Formula, Symmetry, System, Method, Remark, Result, observed
LaBi, Fm-3m, on the lattice of LaSb, GGA-PBEsol, -, density of states within about 0.2 eV of the Fermi energy 0.164 states/eV per atom; average Fermi velocity 5.409 10⁵ m/s; shear modulus (VRH average) 30.78 GPa; VRH-averaged elastic modulus E 79.64 GPa; c11 164.1 GPa; c12 14.49 GPa, -
tetragonal Be12Pt intermetallic, I4/mmm, "+2.25% [001] uniaxial strain, lateral dimensions fixed", CHGNet 0.3.0 (machine-learned potential), -, "strain energy per atom 2.264 meV/atom; uniaxial stress (+ tensile, − compressive) 3.474 GPa", -
SnSeTe, -, two-dimensional (2D) nanosheet, r²SCAN, -, density of states within about 0.2 eV of the Fermi energy 0.593 states/eV per atom, -
tetrataenite (NiFe), -, -, TPSS, -, density of states within about 0.2 eV of the Fermi energy 0.611 states/eV per atom; average Fermi velocity 4.765 10⁵ m/s; spin polarization ratio near the Fermi energy -48.12 %; maximum atom-resolved spin moment 2.665 Bohr magnetons, "NiFe (alloy, Fm-3m): ordered moment = 2.6 μB (for Fe, neutron diffuse scattering)"
tetragonal Au2CuIn intermetallic, P4/mmm, -, GGA-PBE, -, lowest optical phonon frequency at Γ (imaginary shown as negative) 41.06 cm-1, -
orthorhombic zirconium tantalum cobalt silicide Zr2TaCo2Si3, Cmc21, -, PW91, -, density of states within about 0.4 eV of the Fermi energy 0.648 states/eV per atom, -
MgZnO2, P3m1, +0.8% biaxial strain in the (0001) plane, GGA-PBE, -, hole effective mass mh* harmonically averaged over directions 0.985 mₑ; strain energy per atom 1.008 meV/atom; mean biaxial stress (tension positive) 1.566 GPa, -
ReSSe, -, sheet, GGA-PBEsol, -, density of states within about 0.2 eV of the Fermi energy 0.576 states/eV per atom; mean 2D Young's modulus 114.4 N/m, -
orthorhombic GeS, Pnma, -, HSE06@PBE, -, "calculated direct gap Eg,dir 1.815 eV", "smallest direct gap = 1.6 eV (single crystal, room-temperature absorption)"
Ge2C, P3m1, -, GGA-PBE, -, density ρ 5.644 g/cc; average nearest-neighbor distance ⟨dNN⟩ 2.079 Å; a-axis lattice constant 3.435 Å; unit-cell edge length c 9.054 Å; average distance from the C site to its 4 nearest neighbors 2.062 Å, -
pyrochlore Y2Hf2O7, Fd-3m, -3% biaxial strain in the (001) plane, MACE-MPA-0+D3(BJ) (machine-learned potential), -, strain energy per atom 29.35 meV/atom; mean biaxial stress (tension positive) -12.50 GPa, -
cubic zinc mercury selenide ZnHg3Se4, P-43m, -, GGA-PBE, -, bulk modulus B 46 GPa, -
HfTaAlC, P-3m1, P-3m1 order with 0% unlike pairs, GGA-PBEsol, -, density of states within about 0.4 eV of the Fermi energy 0.316 states/eV per atom, -
monoclinic SnGeSi2O8, C2, -1% biaxial strain parallel to (010), r²SCAN, -, calculated Eg 4.11 eV, -
tetragonal tungsten oxide WO3, P-421m, -, r²SCAN, -, "calculated direct gap Eg,dir 1.125 eV", "WO3 (P21/c): smallest direct gap = 3.5 eV (direct optical gap, photoelectrochemical)"
rhombohedral CoPt2Al intermetallic, R3m, -, PET-OMat-S (machine-learned potential), without LO-TO splitting, highest optical phonon frequency at Γ 360 cm-1, -
In2GaAl3N6, Cm, -3.6% biaxial strain in the (001) plane, GGA-PBE, -, strain energy per atom 32.44 meV/atom; mean biaxial stress (tension positive) -11.99 GPa, -
NaCd13, Fm-3c, -, PET-OMat-S (machine-learned potential), without LO-TO splitting, highest optical phonon frequency at Γ 142 cm-1, -
InPbO2, P4/mmm, -, AM05, -, average volume per atom 16.2 A^3/atom, -
monoclinic Hg4Se3Te, Cm, -, GGA-PBE, doubtful: it includes the strain energy of another functional's geometry, ΔEf -0.18 eV per atom, -
anti-Ruddlesden-Popper Ba4Sb2O, I4/mmm, uniaxial [110] strain of +3%, PBE0@PBE, -, calculated Eg 1.88 eV, -
wurtzite AlN, P63mc, at 6 GPa, DFT-LDA, -, hole effective mass mh* harmonically averaged over directions 0.680 mₑ, -
trigonal Sn3SSe5, P3m1, -, HSEsol, -, calculated Eg 1.05 eV, "Sn3SSe5 (alloy, P-3m1): optical gap = 1.41 eV (300 K, piezoreflectance)"
monoclinic yttrium scandium indium nitride YSc2InN4, P2/m, -, GGA-PBE, -, average volume per atom 12.8 A^3/atom, -